Computed values

1. BiFeCaSrO6 [F-43m], cell parameters taken from BaCaFeBiO6: PBEsol largest atomic spin magnetic moment 2.494 μB
2. InNiF3 [Pm-3m]: r2SCAN largest atomic spin magnetic moment 1.740 μB
3. Ba4CrTaO8 [Cmmm]: r2SCAN largest atomic spin magnetic moment 2.820 μB
4. V2LiRb3O7 [C222_1]: PBE+U largest atomic spin magnetic moment 0.000 μB
5. ZrFeSi [Pnma]: PBE largest atomic spin magnetic moment 0.000 μB
6. VS2 [Pa-3]: PBEsol largest atomic spin magnetic moment 1.413 μB
7. Co4VGeO8 [P1]: r2SCAN largest atomic spin magnetic moment 2.660 μB
8. manganese phosphorus trisulfide [C2/m], biaxially strained by +1% in the (001) plane: rev-vdW-DF2 largest atomic spin magnetic moment 4.174 μB, ΔE vs. the undeformed cell 1.451 meV/atom, average of the two in-plane principal stresses (tension taken as positive) 1.273 GPa; vs experiment: unstrained MnPS3 (C2/m): ordered moment 4.43 μB (for Mn, by neutron diffraction)
9. Ba3Ir2CrO9 [P63/mmc]: PBE+U largest atomic spin magnetic moment 2.790 μB
10. silver chromium disulfide [R3m]: LDA (VWN) largest atomic spin magnetic moment 2.695 μB; vs experiment: ordered moment 2.66 μB (for Cr, 1.5 K, neutron powder diffraction)
11. VMoHf2O8 [Cmm2]: PBE largest atomic spin magnetic moment 1.476 μB
12. chromium thiophosphate, isolated sheet: PBEsol largest atomic spin magnetic moment 2.607 μB